First-principles data

When Y4Pt3Ga (Pmm2) is calculated with DFT-r2SCAN, the volume is 22 Å3/atom. When Ti<sub>6</sub>Nb<sub>17</sub>WO<sub>36</sub> (titanium niobium tungsten oxide) (P1) is calculated with r2SCAN+U, the bulk modulus B<sub>0</sub> is 165 GPa. When SrCdAl3 (I4mm) is calculated with DFT-r2SCAN, the crystal density is 4.09 g/cc, the energy relative to competing phases is 0 meV/atom, the atomization energy per atom is 3.00 eV per atom and the DOS(E<sub>F</sub>) is 0.20 per eV per atom. We ran DFT-r2SCAN on Hf2ReCu (Fm-3m) and found that its formation energy per atom is -0.3 eV per atom. We ran DFT-r2SCAN on the (0 0 1) face of CaNi<sub>2</sub>Si<sub>2</sub> (calcium nickel silicide) (I4/mmm) (no spin) and found that its work function Φ is 2.3 eV. When TaFeAs (tantalum iron arsenide) (Pnma) is calculated with DFT-r2SCAN, the crystal density is 12.39 g/cc, the energy relative to competing phases is 160 meV/atom and the DOS(E<sub>F</sub>) is 0.54 per eV per atom. When the Nb-Pt compound NbPt<sub>2</sub> (Immm) is calculated with DFT-r2SCAN, the bulk modulus B<sub>0</sub> is 264 GPa. When a neutral missing vanadium atom (Va<sub>V</sub>) in SrV<sub>2</sub>O<sub>6</sub> (strontium vanadium oxide) (Pnma) (V-rich) is calculated with r2SCAN+U, the defect formation energy is 10.0 eV. When Mg5HfPt6 (Cmmm) is calculated with RPBE (remark: −1.28 eV on another face), the DFT-RPBE CO adsorption energy is -0.856 eV. When TaV<sub>2</sub>C (tantalum vanadium carbide) (Cmcm) is calculated with r2SCAN+rVV10, the magnetic moment per atom is 0.0 μB/atom. When Y<sub>8</sub>Sc<sub>18</sub>SnN<sub>27</sub> (yttrium scandium tin nitride) (P-3m1) is calculated with r2SCANh, the volume is 12 Å3/atom. We ran DFT-r2SCAN on orthorhombic Ta<sub>2</sub>Bi<sub>2</sub>CaO<sub>9</sub> and found that its separation between the STH level and the top of the valence band is 1.34 eV and its energy gain upon hole self-trapping is 0.53 eV. When the (1 1 0) face of InAgSeS (Cc) is calculated with r2SCAN+rVV10, the specific surface energy is 0.5 J m-2. When the (1 1 0) face of Tb<sub>2</sub>Ir<sub>2</sub>Si (terbium iridium silicide) (C2/c) is calculated with DFT-r2SCAN, the work function Φ is 2.7 eV. When the (100) surface of Zn5In2S8 (I-4m2) is calculated with DFT-r2SCAN, the valence band maximum below the vacuum level is 6.2 eV. We ran DFT-r2SCAN on PtGaSe (platinum gallium selenide) (Pca2<sub>1</sub>) and found that its volume is 19 Å3/atom. When Ge7OsTe16 (I-4) is calculated with r2SCAN+rVV10, the formation energy per atom is 0.0 eV per atom. We ran DFT-r2SCAN on the (-112) surface of Sc11Nb3O24 (P1) and found that its adsorption energy of CO at a cation site is -0.44 eV. We ran DFT-r2SCAN on the (1 1 0) face of Sr<sub>23</sub>CuHf<sub>4</sub>O<sub>32</sub> (strontium copper hafnium oxide) (Cm) (remark: may be polar) and found that its specific surface energy is 0.7 J m-2. When ilmenite AgSbO<sub>3</sub> (R-3) (no spin) is calculated with DFT-r2SCAN, the volume is 14 Å3/atom. Experimentally, AgSbO3 (Fd-3m) has a volume of 13.44 Å³/atom (298 K, diffraction). We ran DFT-HSE06 on SnZn<sub>2</sub>SiP<sub>4</sub> (I-4) and found that its computed min. direct gap is 2.14 eV and its computed band gap with SOC is 1.90 eV. We ran DFT-r2SCAN on the Sr-Ag-Hg compound SrAgHg (Pnma) and found that its formation energy per atom is -0.4 eV per atom. When a neutral missing O atom (V<sub>O</sub>) in Cu<sub>6</sub>TiO<sub>8</sub> (copper titanium oxide) (I422) is calculated with DFT-r2SCAN, the total magnetic moment change ΔM upon vacancy formation is 0.00 μ_B. We ran r2SCAN+rVV10 on the (10-14) face of UZrC<sub>2</sub> (uranium zirconium carbide) (R-3m) and found that its work function Φ is 2.6 eV. When MoSeS (P-3m1) is calculated with r2SCAN+D4, the layer exfoliation energy is 20.2 meV/Å², the monolayer ionization potential is 5.833 eV, the isolated-layer net areal moment density m/A is 0 μB per nm², the computed minimum vertical gap of the isolated monolayer minus its band gap is 0.05 eV and the computed ΔE<sub>g</sub> (free-standing 1L − bulk) is 0.72 eV. We ran DFT-r2SCAN on InZnAsSe (I2<sub>1</sub>2<sub>1</sub>2<sub>1</sub>) and found that its shear elastic modulus is 28 GPa and its Young's modulus (Y) is 73 GPa. When the Ta-Cu compound TaCu<sub>3</sub> (P4/mmm) is calculated with DFT-r2SCAN, the volume is 13 Å3/atom. We ran r2SCAN+rVV10 on Hg<sub>8</sub>Zn<sub>3</sub>FeTe<sub>12</sub> (mercury zinc iron telluride) (P1) and found that its max. atomic moment is 3.31 μ_B, its saturation magnetisation μ_0M_s is 0.00 T and its energetic preference for ferromagnetism over the lowest-lying alternative ordering is -9 meV per magnetic atom. We ran DFT-r2SCAN on zinc-blende BeTe and found that its magnetic moment per atom is 0.0 μB/atom. When La<sub>4</sub>As<sub>3</sub>Se (I4/mmm) is calculated with r2SCAN+rVV10, the bulk modulus B<sub>0</sub> is 74 GPa. We ran r2SCAN+rVV10 on Sb2TeSe2 (R3m) and found that its volume is 29 Å3/atom. Experimentally, it has a volume of 28.79 Å³/atom (diffraction). When the (010) surface of Ba6Au3Sb (Amm2) is calculated with DFT-r2SCAN, the work function Φ is 2.6 eV.